DFT results

compound & space group & measured & functional & cell volume per atom [Å3/atom] \\
\hline
ruthenium & Fm-3m & Ru (P63/mmc): volume = 13.55 Å³/atom (diffraction) & PET-OMat-S (machine-learned potential) & 13.8 \\
In3Sb2As & P3m1 & - & SevenNet-l3i5 (machine-learned potential) & 34.3 \\